HSEsol run on Sn5AlCd5GdSb3As9 in P1 finished: V/N = 28.4 Å3/atom
r2SCAN run on Cu7V10Mg in C2/m finished: V/N = 13.1 Å3/atom
r2SCAN+rVV10 run on W4TaRbS10 in Amm2 finished: V/N = 23.7 Å3/atom
r2SCAN run on In2Pt5Hf in I4/mmm finished: V/N = 16.8 Å3/atom
r2SCAN run on Pd16Sc6Si7 in Fm-3m finished: V/N = 15.5 Å3/atom
r2SCAN+rVV10 run on PtCd3S4 in P-43m finished: V/N = 23.8 Å3/atom
r2SCAN run on CuGeAsTe in Pmn21 finished: V/N = 24.3 Å3/atom
r2SCAN run on V2TiO4 in P1 finished: V/N = 10.2 Å3/atom
r2SCAN run on bismuth oxide (Bi2O3) in R-3 finished: V/N = 18.6 Å3/atom [experiment: Bi2O3 (P-421c): volume = 16.88 Å³/atom (diffraction)]
r2SCANh run on Be15PtSe16 in C2/m finished: V/N = 17.3 Å3/atom
r2SCAN run on OsLaO3 in Pnma finished: V/N = 12.6 Å3/atom
r2SCAN+rVV10 run on CuAlTe2 in P21/c finished: V/N = 28.1 Å3/atom
r2SCAN run on ordered Ga0.5Al0.5GeTe0.25Se0.75 in R3m finished: V/N = 25.9 Å3/atom
r2SCAN run on Al5O6(AsO4) in P-1 finished: V/N = 9.7 Å3/atom
r2SCAN run on Ir2Ba7O13 in C2 finished: V/N = 17.4 Å3/atom
r2SCAN run on Ga3Co4Mn in Pmmm finished: V/N = 11.7 Å3/atom
r2SCAN run on HgIr8W in I4/mmm finished: V/N = 15.0 Å3/atom
r2SCAN+rVV10 run on KBiSe2 in C2/c finished: V/N = 29.9 Å3/atom [experiment: KBiSe2 (R-3m): volume = 30.22 Å³/atom (298 K, diffraction)]
HSEsol run on ordered SrZr0.5Ti0.5N2 in P4/nmm finished: V/N = 15.3 Å3/atom
HSE06 run on magnesium pyroborate (Mg2B2O5) in P-1 finished: V/N = 9.5 Å3/atom [experiment: volume = 9.57 Å³/atom (diffraction)]
r2SCAN run on ScCsF4 in Ama2 finished: V/N = 19.1 Å3/atom
r2SCAN+U run on VCuO3 in R3c finished: V/N = 9.8 Å3/atom
r2SCAN+rVV10 run on Li4RbCs4Te4 in I4/mmm finished: V/N = 38.5 Å3/atom
r2SCAN run on Cu4La3Si4 in Immm finished: V/N = 19.4 Å3/atom